1. Ba3Cr2O8 (R-3m): HSEsol (remark: in its own antiferromagnetic order) magnetization M 0.00 μ_B/atom
2. B20 PtAl: r2SCAN+D3 unit-cell edge length a 4.855 angstrom [measured: a = 4.866 Å (FeSi type)]
3. anhydrous lithium hydroxide (LiOH) (P4/nmm): vdW-DF2 unit-cell edge length a 3.557 angstrom, unit-cell parameter c 4.470 angstrom [measured: a = 3.56 Å (PbO type)]
4. PbAlO(BO3) (Pnma): r2SCAN0 single-crystal elastic constant C33 157 GPa, single-crystal elastic constant C44 98.4 GPa, single-crystal elastic constant C66 67.3 GPa
5. InVO4 (Cmcm): rVV10 bulk modulus B<sub>0</sub> 78 GPa [measured: bulk modulus 69 GPa (CrVO4-type)]
6. monoclinic gallium(II) telluride: r2SCAN+rVV10 (remark: the highest polar mode's) TO phonon frequency at Γ 277 cm^-1
7. bixbyite indium sesquioxide: PBE+D3 ΔH<sub>f</sub> -1.63 eV atom⁻¹ [measured: formation enthalpy -930.9 kJ/mol, or -1.93 eV/atom (298 K)]
8. C15 GdFe<sub>2</sub> (Fd-3m): DFT (r2SCAN) cohesive energy 4.44 eV atom⁻¹
9. ferrous orthosilicate (Fe<sub>2</sub>SiO<sub>4</sub>) (Pnma): RPBE μ<sub>spin</sub>(Fe) 3.37 Bohr magnetons [measured: ordered moment 4 μB (for Fe, 4.2 K, Fe II site)]
10. zincblende gallium(III) antimonide (F-43m): LAK unit-cell edge length a 6.268 angstrom [measured: a = 6.09 Å (single crystal, 300 K)]
11. CsCl-type RuGa: BLYP μ<sub>spin</sub>(Ru) 0.00 Bohr magnetons
12. Cs2CuCl4 (Pnma): optB88-vdW theoretical bandgap energy 0.32 eV
13. cubic yttrium(III) oxide (Ia-3): HSEsol ΔH<sub>f</sub> -3.81 eV atom⁻¹ [measured: formation enthalpy -1905.3 kJ/mol, or -3.9494 eV/atom (298 K)]
14. tetragonal BiOI (P4/nmm): r2SCAN+D3 (remark: the highest of several in any direction) longitudinal optical phonon frequency at the Γ point 498 cm^-1
15. RbY(TeO3)2 (Pnma), on the r2SCAN structure: hybrid DFT (HSE06) theoretical bandgap energy 4.30 eV
16. corundum-type Mg<sub>4</sub>Nb<sub>2</sub>O<sub>9</sub>: revPBE+D3 ion-clamped dielectric constant 4.03
17. gadolinium ferrite perovskite: r2SCANh ΔH<sub>f</sub> -2.84 eV atom⁻¹ [measured: formation enthalpy -1360 kJ/mol (298.15 K, solid-state electrochemical cells and DSC)]
18. Rb<sub>2</sub>CuVS<sub>4</sub> (Fddd): DFT (r2SCAN) cohesive energy 3.94 eV atom⁻¹
19. iron(II) pyroborate (Fe<sub>2</sub>B<sub>2</sub>O<sub>5</sub>) (P-1): DFT (PBEsol) ΔH<sub>f</sub> -1.72 eV atom⁻¹
20. LuFe<sub>2</sub>O<sub>4</sub> (R-3m): AM05 (remark: in its own antiferromagnetic order) magnetization M 0.00 μ_B/atom [measured: saturation moment per atom 0.4143 μB (charge-ordered layered rhombohedral-derived, magnetisation)]
21. rocksalt silver monofluoride (Fm-3m): r2SCANh average volume per atom 14.9 Å^3/atom [measured: volume 14.89 Å³/atom (diffraction)]
22. potassium tantalum oxide (KTaO<sub>3</sub>) (Pm-3m): DFT-LDA longitudinal wave velocity v<sub>l</sub> 7.42 km s⁻¹, shear wave velocity 4.32 km s⁻¹, T<sub>D</sub> 610 K [measured: Debye temperature 311 K (single crystal)]
23. B11 TiAg (P4/nmm): vdW-DF-cx average volume per atom 16.7 Å^3/atom [measured: TiAg (P4/mmm): volume 17.17 Å³/atom (diffraction)]
24. cubic BZO (Pm-3m): PBE+D3 average volume per atom 14.8 Å^3/atom [measured: volume 14.73 Å³/atom (diffraction)]
25. LiSrAl3N4 (P-1): vdW-DF-cx ΔH<sub>f</sub> -1.31 eV atom⁻¹
26. A15 trivanadium silicide (Pm-3n): DFT (r2SCAN) μ<sub>spin</sub>(V) 0.18 Bohr magnetons
27. Sr2YTaO6 (P21/c): DFT (r2SCAN) total (electronic + ionic) dielectric constant 26.3 [measured: Sr(Y0.5Ta0.5)O3 (alloy, perovskite): static permittivity 28 (ceramic, microwave frequency)]
28. herzenbergite (tin(II) sulfide): r2SCAN+rVV10 cohesive energy 3.79 eV atom⁻¹ [measured: cohesive energy 682 kJ/mol (heats of formation)]
29. γ-nickel: r2SCAN+rVV10 bulk modulus B<sub>0</sub> 228 GPa [measured: bulk modulus 186 GPa (300 K)]
30. zirconium(III) chloride (ZrCl<sub>3</sub>) (P6<sub>3</sub>/mcm): BEEF-vdW ΔH<sub>f</sub> -1.90 eV atom⁻¹ [measured: ZrCl3 (phase not stated): formation enthalpy -719.6 kJ/mol]
31. face-centered cubic metallic rhodium: RPBE single-crystal elastic constant C33 385 GPa, single-crystal elastic constant C44 173 GPa, single-crystal elastic constant C66 173 GPa [measured: C44 184 GPa (single crystal)]
32. Ni3Sn-type LaAl3 (P63/mmc): DFT (r2SCAN) unit-cell edge length a 6.740 angstrom, unit-cell parameter c 4.574 angstrom [measured: a = 6.667, c = 4.616 Å (hexagonal, precipitate in Ti alloy)]